First-principles data

Formula	Symmetry	Case	Functional	Remark	Calculated direct gap Eg,dir [eV]	measured
K2AgI3	P-3m1	-	PBE0	-	4.070	-
Na2TaNbO6	P4mm	-	revPBE	-	2.581	-
ordered SnS0.5Se0.5	Pmn2_1, No. 31	-	LDA (VWN)	-	0.762	-
ordered SnS1.5Se0.5	Pmc2_1, No. 26	-	HSE06@PBE	-	1.536	-
AlGaO3	Cm, No. 8	-2% biaxial strain in the (010) plane	DFT (LDA)	-	3.138	AlGaO3 (alloy, R-3c): band gap 6.45 eV (film, XPS energy-loss onset)
Ag3Li3I5Br	P3m1, No. 156	-	DFT (PBEsol)	-	1.485	-
GaAl2As3	P3m1	-	GLLB-SC	-	1.678	-
YAl3O6	C2/m	-	GW (G0W0 from PBEsol)	-	6.857	-
PtZrS4	P2/m, No. 10	-1.2% uniaxial strain along [010]	HSE06@PBE	-	1.718	-
HgPNI2	Amm2, No. 38	at 3 GPa	optB88-vdW	-	0.874	-
MgZnW2O8	P2	+1% biaxial strain in the (001) plane	PBE0@PBE	-	5.583	-
ordered In0.5Ga0.5Te	I222, No. 23	-1% biaxial strain in the (010) plane	HSE06@PBE	doubtful: the k-points may have missed a band edge, or a crossing of bands	0.466	-
ordered Cd0.5Zn0.5S0.5Se0.5	P3m1, No. 156	+1.12% shear strain between [0001] and [11-20]	HSE06@PBE	-	1.423	Cd0.5Zn0.5S0.5Se0.5 (wurtzite, P63mc): band gap 2.43 eV (film, 300 K, optical transmission)
InScO3	P6_3/mmc, No. 194	-	DFT (PBEsol)	-	2.343	-
Ga8Se7S	P3m1	+1% biaxial strain in the (0001) plane	HSE06@PBE	-	1.282	-
GaIn6SbAs6	R3m, No. 160	at 1 GPa	PBE0	-	0.714	-
Y2O2Te	I4/mmm, No. 139	+1% biaxial strain in the (001) plane	HSE06@PBE	-	3.060	-
ordered Ga0.75Al0.25As	Amm2, No. 38	at 6 GPa	DFT (PBE)	-	0.981	Ga0.75Al0.25As (alloy, F-43m): band gap 1.81 eV (film, 300 K, direct, reflectivity)
SnO2	P6_222, No. 180	-	WC	-	2.014	SnO2 (rutile, P42/mnm): band gap 3.7 eV
PbBaPI	Pmm2, No. 25	-	hybrid DFT (HSE06)	-	1.309	-
TaScO4	Cmc2_1, No. 36	-	revPBE	-	3.676	-
stishovite (SiO2)	P42/mnm	-	HSE06@PBE	-	7.848	optical gap 8.75 eV (single crystal, 290 K, optical absorption threshold)
rock-salt ZnO	Fm-3m	-	PBE0	-	4.864	ZnO (P63mc): band gap 3.4 eV
h-MgO	-	at 4 GPa	DFT (r2SCAN)	-	4.240	MgO (Fm-3m) at ambient pressure: band gap 7.8 eV (direct)